Task: estimate the DFT (r2SCAN) result for ordered CuBSTe0.5Se0.5 in C2, monoclinic.
Answer: calculated band gap 1.6 eV

Task: estimate the HSE12 result for Co2BaH6 in P6/mmm, hexagonal.
Answer: calculated band gap 0.0 eV

Task: estimate the DFT-PBEsol result for GaInNSb in P3m1, trigonal (P = 12 GPa).
Answer: calculated band gap 0.0 eV

Task: estimate the GW (G0W0 from r2SCAN) result for C15H10O2 in P-1, triclinic.
Answer: calculated band gap 3.6 eV

Task: estimate the hybrid DFT (HSE06) result for In3GaAs3P in P4/mmm (-1.2% biaxial strain in the (001) plane).
Answer: calculated band gap 0.0 eV

Q: What does DFT-PBEsol give for Sc2GeO2 in I4/mmm, tetragonal?
A: The calculated band gap is 0.0 eV.

When unstrained HfSe2 (CdI2-type layered hexagonal, P-3m1) is measured, the band gap is 1.22 eV (single crystal, 300 K, optical absorption).
Q: What does HSE06+D3 give for 1T-HfSe2 in P-3m1, trigonal ([11-20], [1-100] shear strain component = +1.12%)?
A: The calculated band gap is 1.1 eV.

Q: What does N12 give for FeSi-type CrGe (uniaxial strain ε = +1.5% along [111])?
A: The calculated band gap is 0.0 eV.

Q: What does HSE12s give for Zn3SrBa3H14 in P31m, trigonal?
A: The calculated band gap is 2.1 eV.

Task: estimate the DFT-PBEsol result for PuCeBa2O6 in Fm-3m, cubic (remark: doubtful: the gap is so narrow that the bands may be crossed or inverted).
Answer: calculated band gap 0.1 eV

Q: What does AM05 give for Zn4Cu2La3 in C2/m, monoclinic ([100], [010] shear strain component = +1.2%)?
A: The calculated band gap is 0.0 eV.

Q: What does HSE06+D3(BJ) give for C18H8N4O2 in C2/m, monoclinic (uniaxial strain ε = -1% along [100])?
A: The calculated band gap is 2.8 eV.

Task: estimate the N12 result for Al5Ni2RuCo2 in P4mm, tetragonal.
Answer: calculated band gap 0.0 eV

Q: What does DD-PBE0 give for C6Cl2N2S4 in P21/c, monoclinic?
A: The calculated band gap is 2.0 eV.

Task: estimate the DFT (LDA) result for Sr2PtGe in R3m.
Answer: calculated band gap 0.0 eV

Task: estimate the hybrid DFT (HSE06) result for Zn2HgN6F6 in C2/m.
Answer: calculated band gap 5.3 eV

Q: What does hybrid DFT (HSE06) give for Ta2MgS4 in Imm2, orthorhombic (P = 16 GPa)?
A: The calculated band gap is 0.6 eV.

Task: estimate the DFT (r2SCAN) result for PdMg2O3 in Immm, orthorhombic ([100], [010] shear strain component = +4.5%).
Answer: calculated band gap 0.0 eV

Q: What does DFT-PBEsol give for Rb2SeCl4Br2 in I4/mmm?
A: The calculated band gap is 2.0 eV.

Q: What does WC give for ZnCd5STe5 in Pmm2, orthorhombic?
A: The calculated band gap is 0.6 eV.

Task: estimate the r2SCAN0 result for ordered Ba0.5Ca0.5AgAs in P-3m1, trigonal (+1.5% strain along [11-20], no Poisson relaxation).
Answer: calculated band gap 1.3 eV

Task: estimate the hybrid DFT (HSE06) result for KHSeO3 in P-1, triclinic.
Answer: calculated band gap 5.8 eV

Task: estimate the HLE16 result for Al2BaGeO6 in R-3, rhombohedral.
Answer: calculated band gap 5.7 eV

Task: estimate the hybrid DFT (HSE06) result for InTi2BaO6 in Cm, monoclinic (at the lattice parameters of BaTi2AlO6).
Answer: calculated band gap 1.5 eV

As measured, unstrained Al4C3 (R-3m) has a band gap of 3.0 eV (approximate value).
Q: What does r2SCAN+rVV10 give for rhombohedral Al4C3 in R-3m, rhombohedral ([0001], [11-20] shear strain component = +3.38%)?
A: The calculated band gap is 1.6 eV.

Task: estimate the DFT (r2SCAN) result for Al3Zn6Ba3SiGe2 in C2, monoclinic.
Answer: calculated band gap 0.0 eV

Q: What does DFT-PBEsol give for AgHBr2 in I4/mcm, tetragonal?
A: The calculated band gap is 1.3 eV.

Q: What does hybrid DFT (HSE06) give for Ni2RuW2Si4 in P3m1, trigonal?
A: The calculated band gap is 0.0 eV.

Q: What does r2SCANh give for Hf2Zr2S5Se3 in Pm (+4.5% shear strain between [100] and [010])?
A: The calculated band gap is 1.2 eV.

Q: What does DFT-PBEsol give for ordered Nb3Ga0.5Al0.5 in P-6m2, hexagonal?
A: The calculated band gap is 0.0 eV.

Q: What does BEEF-vdW give for GaMnMo4Se8 in F-43m, cubic (-3% equibiaxial strain in (111), other strain components zero)?
A: The calculated band gap is 0.0 eV.

Q: What does vdW-DF-cx give for Ti3Nb2ZrGe2Si in Amm2, orthorhombic?
A: The calculated band gap is 0.0 eV.